First-principles data

Compound & Symmetry & System & Method & Remark & Result \\
\hline
tetragonal CsAuGa$_{2}$Al$_{4}$ intermetallic & P4/mmm, No. 123 & - & r2SCAN+rVV10 & - & ρ$_{calc}$ 5.64 g/cm3; cohesive energy 3.37 eV atom⁻¹; density of states at the Fermi energy 0.271 per eV per atom \\
CN-terminated C-face 3C-SiC(111) under −2.3% strain & - & - & PBEsol & counted from the hydrogen-terminated face & surface stress increment -2.84 N/m \\
rhombohedral BaCN$_{2}$ & R$\bar{3}$m, No. 166 & - & HSE06 & - & computed direct band gap 5.08 eV \\
tetragonal silver magnesium fluoride Ag$_{2}$MgF$_{4}$ & I4/mmm, No. 139 & gap: HSE06, wavelength: 589, thickness: 500 & HSE06, changed by as much as spin-orbit coupling changes PBE's & - & computed band-gap energy (incl. SOC) 3.33 eV \\
K4Ca(CN2)3 & Im-3m & - & a calculation of Eu²⁺'s light (r2SCAN+U ΔSCF and a learned potential's force constants) & - & full width at half maximum of Eu2+ emission (300 K) 229 meV \\
monoclinic Ca$_{3}$(CN$_{2}$)S$_{2}$ & C2/m, No. 12 & - & a hybrid's calculation of manganese's light (HSE06 ΔSCF on r2SCAN+U's structure, scaled to measurement) & - & emission energy E$_{em}$ of Mn²⁺ 2.05 eV \\
orthorhombic copper chromium oxide CuCrO$_{4}$ & Cmcm, No. 63 & neutral O-site vacancy (VO), O-rich limit & r2SCAN+U & - & defect formation energy 2.4 eV \\
trigonal lithium tantalum sulfide LiTa$_{2}$S$_{4}$ & P$\bar{3}$m1, No. 164 & - & r2SCAN+rVV10 & - & total magnetic moment per atom 0.0 Bohr magnetons per atom \\
orthorhombic thallium bismuth copper sulfide TlBi$_{2}$CuS$_{4}$ & Cmc2$_{1}$, No. 36 & - & PET-MAD corrected by r2SCAN, by classical dynamics & an upper limit & log₁₀ D*_Cu (600 K, perfect crystal, value or upper limit) -8.00 log₁₀ of cm²/s; log σ$_{ion}$ (or upper bound) for Cu in the ideal lattice from DFT-corrected MLIP MD at T = 600 K -3.83 S/cm \\
orthorhombic hafnium tin oxide HfSnO$_{4}$ & Cmmm, No. 65 & - & HSE06 & - & computed energy gap 4.1 eV \\
orthorhombic Ba$_{2}$RhIr$_{3}$ intermetallic & Pmna, No. 53 & - & r2SCAN & - & mean atomic volume 20 Å3/atom \\
monoclinic potassium silver bromide KAgBr$_{2}$ & P2/m, No. 10 & - & r2SCAN+rVV10 & - & ρ$_{calc}$ 3.92 g/cm3; cohesive energy 2.90 eV atom⁻¹ \\
hexagonal AlB$_{2}$N$_{3}$ & P$\bar{6}$2m, No. 189 & - & r2SCAN+D4 & - & ρ$_{calc}$ 2.11 g/cm3; E$_{hull}$ (compound itself excluded from the hull) 351 meV atom⁻¹ \\
Cs2KInBr6:Mo³⁺ at 0.4 GPa & - & - & embedded-cluster CASCI(3,5) on r2SCAN orbitals & - & ²E doublet excited-state energy 1.233 eV; position of the ⁴T_2g absorption band 2.393 eV; Stokes shift ΔE$_{S}$(⁴T_2) 0.501 eV; photon energy of the emitted light 1.233 eV \\
P-doped ZnTe (10^17.9 cm⁻³) grown at 650 °C with an anion share of 0.3 & - & - & our DFT code (r2SCAN) & - & decimal logarithm of the hole number density per cubic centimetre 17.78; acceptor level E$_{A}$ 0.0447 eV; dopant chemical potential relative to saturation -0.758 eV \\
orthorhombic barium cadmium arsenide Ba$_{2}$CdAs$_{2}$ & Cmc2$_{1}$, No. 36 & - & HSE06 & - & computed direct band gap 1.02 eV \\
30 µm of 4H-GaN, doped to 2e15 cm⁻³ & - & - & Band-to-band tunnelling model with HSE06 gap and PBE momentum matrix elements & - & tunneling current density at breakdown (log10) -17.9 A/cm² \\
SnTa3CsSb4(0001) surface & P6/mmm & another cut & r2SCAN+rVV10 & - & E$_{surf}$ 0.3 J/m2 \\
three-coordinate oxygen vacancy neighboring titanium and strontium in HfO$_{2}$ at a relative chemical potential Δμ(O) of −1 eV & - & - & VASP (PBEsol, Makov-Payne) & - & thermal ionisation energy of the first trapped electron 1.01 eV; binding energy E$_{bind}$ 2.67 eV \\
monoclinic Pt$_{3}$Zn intermetallic & P2/m, No. 10 & (10$\bar{1}$) face & r2SCAN & - & E$_{surf}$ 1.6 J/m2 \\
monoclinic Pb$_{2}$LaO$_{3}$I & P2$_{1}$/m, No. 11 & - & HSE06+D3 & - & mean atomic volume 21 Å3/atom \\
monoclinic zinc chromium oxide ZnCr$_{2}$O$_{7}$ & C2/c, No. 15 & - & r2SCAN+U & - & ρ$_{calc}$ 3.27 g/cm3; E$_{hull}$ (compound itself excluded from the hull) 47 meV atom⁻¹ \\
cubic barium iridium tantalum oxide Ba$_{2}$IrTaO$_{6}$ & Fm$\bar{3}$m, No. 225 & gap: HSE06, wavelength: 589, thickness: 500 & r2SCAN & - & computed Kane energy parameter of the lowest vertical band-to-band transition 0.00 eV \\
Sb in Ag at 220 °C and −0.8 GPa & - & - & our DFT code (LDA) & positive pressure is hydrostatic tension & binding energy of the solute–vacancy pair 0.403 eV; barrier for the solute jump into a neighboring vacancy 0.549 eV; lattice relaxation volume of the solute 7.70 Å³; log10 of the impurity diffusion coefficient in cm² s⁻¹ -18.91 \\
cubic EuYAl$_{4}$ intermetallic & F$\bar{4}$3m, No. 216 & - & the free ion's multiplets & - & μ$_{eff}$ (free f ion, 300 K) 7.9 μ_B \\
H in Pd (10 ppm vacancies, 125°C) & - & - & PBE with harmonic transition-state theory and trapping & - & log₁₀[Φ/(mol m⁻¹ s⁻¹ Pa^(−1/2))] -7.894 \\
tetragonal barium strontium zinc fluoride BaSr$_{3}$ZnF$_{10}$ & I4mm, No. 107 & - & r2SCAN & - & E$_{form}$ -3.9 eV atom⁻¹ \\
crystal of WSe$_{2}$ with niobium doping of 10^20.6 per cm³, thermally annealed at 700 °C following 1100 °C growth at anion share 0.6 under hydrogen at 10^0 bar & - & - & HSE06 defect energies with mass action & - & decimal logarithm of the hole number density per cubic centimetre 20.60; log10 dopant solubility [cm^-3] 21.05; dopant chemical potential relative to saturation -0.295 eV \\
rhombohedral yttrium niobium nitride YNbN$_{2}$ & R$\bar{3}$m, No. 166 & - & r2SCAN & - & ρ$_{calc}$ 7.10 g/cm3; E$_{hull}$ (compound itself excluded from the hull) 89 meV atom⁻¹; cohesive energy 6.59 eV atom⁻¹; density of states at the Fermi energy 0.37 per eV per atom \\
Pd/Pt(111) under +2% strain at 200 °C & - & - & RPBE harmonic vibrations & - & CO–metal stretching vibration frequency in the atop geometry 444 cm^-1; C-O bond stretching frequency of CO in the on-top position 2054 cm^-1 \\
EuGe2-type BaSi$_{2}$ & - & (01$\bar{1}$1) face & PBE & - & E$_{surf}$ 0.5 J/m2 \\
rhombohedral nickel bismuth arsenide Ni$_{11}$Bi$_{3}$As$_{10}$ & R$\bar{3}$m, No. 166 & - & r2SCAN & - & E$_{form}$ -0.2 eV atom⁻¹ \\